GaAl4P4As in R3m | HSE06 | lattice constant a: 3.894 Å | lattice constant c: 47.71 Å | density: 2.993 g/cm³ | mean distance to the nearest neighbour: 2.374 Å
Sr3MoO6 in P2_1/c, at 6 GPa | r2SCAN | lattice constant a: 5.731 Å | lattice constant b: 5.998 Å | lattice constant c: 10.02 Å | density: 5.354 g/cm³ | mean distance to the nearest neighbour: 2.069 Å | shortest distance from O to its first shell of neighbours: 1.912 Å
C4H20Cl6Ir2O6 in P-1, +0.8% biaxial strain in the (001) plane | r2SCAN+D3(BJ) | lattice constant a: 7.156 Å | lattice constant b: 7.442 Å | lattice constant c: 8.484 Å | density: 3.015 g/cm³ | mean distance to the nearest neighbour: 1.289 Å | shortest distance from H to its first shell of neighbours: 0.978 Å; vs measured: C4H20Cl6Ir2O6 (P-1): a = 7.144, b = 7.488, c = 8.636 Å (single crystal, 100 K, single-crystal X-ray diffraction, on the paper's own axes)
CoAgAl2 in Fm-3m, at 10 GPa | r2SCAN | lattice constant a: 5.895 Å | density: 7.158 g/cm³ | mean distance to the nearest neighbour: 2.553 Å | shortest distance from Al to its first shell of neighbours: 2.553 Å | longest distance from Al to its first shell of neighbours: 2.553 Å | change in volume: -5.680 %
Sc2GeO5 in C2/c, -2% uniaxial strain along [010] | r2SCAN | lattice constant a: 10.99 Å | lattice constant b: 10.28 Å | lattice constant c: 10.71 Å | density: 3.999 g/cm³ | mean distance to the nearest neighbour: 1.863 Å | shortest distance from Sc to its first shell of neighbours: 2.027 Å
Ta6PdPt in Pm-3 | r2SCAN | lattice constant a: 5.169 Å | density: 16.68 g/cm³ | mean distance to the nearest neighbour: 2.658 Å
VMn11B2C2 in Amm2 | PBE | lattice constant a: 13.12 Å | lattice constant b: 2.770 Å | lattice constant c: 8.323 Å
Ti3Co5Al2 in P4/mmm, +1.2% biaxial strain in the (001) plane | PBEsol | lattice constant a: 2.943 Å | lattice constant c: 14.20 Å | density: 6.647 g/cm³ | mean distance to the nearest neighbour: 2.511 Å | shortest distance from Ti to its first shell of neighbours: 2.501 Å | longest distance from Ti to its first shell of neighbours: 2.977 Å
ZrRu3N4 in Cmmm | r2SCAN | lattice constant a: 5.719 Å | lattice constant b: 8.752 Å | lattice constant c: 3.288 Å | density: 9.089 g/cm³ | mean distance to the nearest neighbour: 2.137 Å | shortest distance from Ru to its first shell of neighbours: 2.083 Å
Mn5Fe2Ni7 in P4/mmm | PBEsol | lattice constant a: 2.923 Å | lattice constant c: 18.98 Å | density: 8.159 g/cm³ | mean distance to the nearest neighbour: 2.467 Å | shortest distance from Fe to its first shell of neighbours: 2.411 Å | longest distance from Fe to its first shell of neighbours: 2.923 Å
Ga4In3P5As2 in R3m, +1.5% biaxial strain in the (0001) plane | r2SCAN | lattice constant a: 4.093 Å | lattice constant c: 68.98 Å | density: 4.620 g/cm³ | mean distance to the nearest neighbour: 2.435 Å | shortest distance from P to its first shell of neighbours: 2.354 Å | longest distance from P to its first shell of neighbours: 2.558 Å
TaNb3As2P2 in C2 | r2SCAN | lattice constant a: 4.798 Å | lattice constant b: 11.61 Å | lattice constant c: 4.798 Å | density: 8.346 g/cm³ | mean distance to the nearest neighbour: 2.557 Å | β of the conventional cell: 90.54 °
MgPd2Ga in Fm-3m | r2SCAN | lattice constant a: 6.200 Å | density: 8.554 g/cm³ | mean distance to the nearest neighbour: 2.684 Å
C12H12N2Te2 in P-1 | r2SCAN+D3(BJ) | lattice constant a: 6.696 Å | lattice constant b: 7.489 Å | lattice constant c: 7.680 Å | density: 2.313 g/cm³ | mean distance to the nearest neighbour: 1.218 Å | shortest distance from N to its first shell of neighbours: 1.334 Å
NiMo2Si2 in C2/m, -1% uniaxial strain along [001] | r2SCAN | lattice constant a: 9.619 Å | lattice constant b: 3.552 Å | lattice constant c: 8.800 Å | density: 7.723 g/cm³ | mean distance to the nearest neighbour: 2.310 Å | shortest distance from Si to its first shell of neighbours: 2.158 Å
MgZn6S6Se in R3m, +1% biaxial strain in the (0001) plane | r2SCAN | lattice constant a: 3.901 Å | lattice constant c: 65.92 Å | density: 3.945 g/cm³ | mean distance to the nearest neighbour: 2.352 Å | shortest distance from S to its first shell of neighbours: 2.330 Å | longest distance from S to its first shell of neighbours: 2.451 Å